DFT results

Ca(BF4)2 (P21/c) by a hybrid's calculation of manganese's light (HSE06 ΔSCF on r2SCAN+U's structure, scaled to measurement) => photon energy of Mn(II) emission 2.55 eV
tetragonal TiSrF₆ (#132), ion: Mn2+, site: Sr by a hybrid's calculation of manganese's light (HSE06 ΔSCF on r2SCAN+U's structure, scaled to measurement) => photon energy of Mn(II) emission 2.55 eV
Sr2SbAs3O12 (C2/m), ion: Mn2+, site: Sr by a hybrid's calculation of manganese's light (HSE06 ΔSCF on r2SCAN+U's structure, scaled to measurement) => photon energy of Mn(II) emission 2.52 eV
monoclinic MgRbBO₃ (#12) by a hybrid's calculation of manganese's light (HSE06 ΔSCF on r2SCAN+U's structure, scaled to measurement) => photon energy of Mn(II) emission 2.19 eV